Calculated properties

CdO₆PdSn₂ in Cmmm (gap: HSE06, wavelength: 589, thickness: 500) was studied in r2SCAN+rVV10 with independent particles and HSE06's gap, where its spread of the absorption onset energy E_onset between polarisations equals 0.15 eV, its α(589 nm) equals 0.00 per μm, its maximum theoretical power conversion efficiency (PCE) of a solar absorber layer 500 nm thick equals 1.9 % and its IPA optical dielectric constant equals 4.53.
Within r2SCAN with independent particles and HSE06's gap, CaGe₂O₅ in Pbam (gap: HSE06, wavelength: 589, thickness: 500) is found to have a spread of the absorption onset energy E_onset between polarisations of 0.12 eV, an α(589 nm) of 0.00 per μm, a maximum theoretical power conversion efficiency (PCE) of a solar absorber layer 500 nm thick of 0.0 %, an IPA optical dielectric constant of 3.44 and a V_d of 50.6.
BaNb2O4 in Pbcm (gap: HSE06, wavelength: 589, thickness: 500) was studied in r2SCAN with independent particles and HSE06's gap, where its spread of the absorption onset energy E_onset between polarisations equals 0.27 eV, its α(589 nm) equals 13.64 per μm, its maximum theoretical power conversion efficiency (PCE) of a solar absorber layer 500 nm thick equals 27.2 % and its IPA optical dielectric constant equals 7.76.
Cd₅Mg₇O₁₂ in P3̄m1 (gap: HSE06, wavelength: 589, thickness: 500) was studied in r2SCAN with independent particles and HSE06's gap, where its spread of the absorption onset energy E_onset between polarisations equals 0.47 eV, its α(589 nm) equals 0.58 per μm, its maximum theoretical power conversion efficiency (PCE) of a solar absorber layer 500 nm thick equals 10.7 % and its IPA optical dielectric constant equals 3.95.
β-yttrium(III) fluoride (gap: HSE06, wavelength: 589, thickness: 500) was studied in r2SCAN with independent particles and HSE06's gap, where its spread of the absorption onset energy E_onset between polarisations equals 0.13 eV, its α(589 nm) equals 0.00 per μm, its maximum theoretical power conversion efficiency (PCE) of a solar absorber layer 500 nm thick equals 0.0 %, its IPA optical dielectric constant equals 2.45 and its V_d equals 102.5. Experimentally, it has an electronic permittivity of 2.289 (along a, 295 K, polarized infrared reflectance).
clinopyroxene calcium magnesium disilicate (gap: HSE06, wavelength: 589, thickness: 500) was studied in r2SCAN+rVV10 with independent particles and HSE06's gap, where its spread of the absorption onset energy E_onset between polarisations equals 0.66 eV, its α(589 nm) equals 0.00 per μm, its maximum theoretical power conversion efficiency (PCE) of a solar absorber layer 500 nm thick equals 0.0 %, its IPA optical dielectric constant equals 2.77 and its V_d equals 76.4.
Al₃Ba₄FN₂O₁₇SiSr₄Y₄ in Cm (gap: HSE06, wavelength: 589, thickness: 500) was studied in r2SCAN with independent particles and HSE06's gap, where its spread of the absorption onset energy E_onset between polarisations equals 0.48 eV, its α(589 nm) equals 0.00 per μm, its maximum theoretical power conversion efficiency (PCE) of a solar absorber layer 500 nm thick equals 0.0 %, its IPA optical dielectric constant equals 3.76 and its V_d equals 37.9.
Ga₂Lu₃O₁₈ScSr₉ in P3̄c1 (gap: HSE06, wavelength: 589, thickness: 500) was studied in r2SCAN with independent particles and HSE06's gap, where its spread of the absorption onset energy E_onset between polarisations equals 0.09 eV, its α(589 nm) equals 0.00 per μm, its maximum theoretical power conversion efficiency (PCE) of a solar absorber layer 500 nm thick equals 0.0 %, its IPA optical dielectric constant equals 3.64 and its V_d equals 40.5.
Within r2SCAN with independent particles and HSE06's gap, wurtzite boron monophosphide in P6₃mc (gap: HSE06, wavelength: 589, thickness: 500) is found to have a spread of the absorption onset energy E_onset between polarisations of 0.45 eV, an α(589 nm) of 0.00 per μm, a maximum theoretical power conversion efficiency (PCE) of a solar absorber layer 500 nm thick of 0.1 % and an IPA optical dielectric constant of 8.01. In experiments on BP (zincblende, F-43m), the electronic permittivity is 8.6.